Computed values

- scheelite-type AgReO4: r2SCAN volume 13.9 Å^3/atom; vs experiment: volume 14.18 Å³/atom (297 K, diffraction)
- Ga3N2As (space group I-4m2): PBE volume 15.2 Å^3/atom
- hexagonal Zr5GaSn3 (space group P63/mcm, #193): LDA volume 20.3 Å^3/atom; vs experiment: volume 21.21 Å³/atom (diffraction)
- InGa2Al3As2P4 (space group Cm): r2SCAN volume 22.1 Å^3/atom
- tetragonal Y2NiPtSb2 (space group P-4m2, #115): SevenNet-l3i5 (machine-learned potential) volume 22.9 Å^3/atom
- CoRu2Ni2Si10 (space group Imm2): PBE volume 13.9 Å^3/atom
- Ge2STe (space group P21/m): LDA volume 22.7 Å^3/atom
- tetragonal MgHgSe2 (space group P-4m2, #115): PBEsol+D3(BJ) volume 27.3 Å^3/atom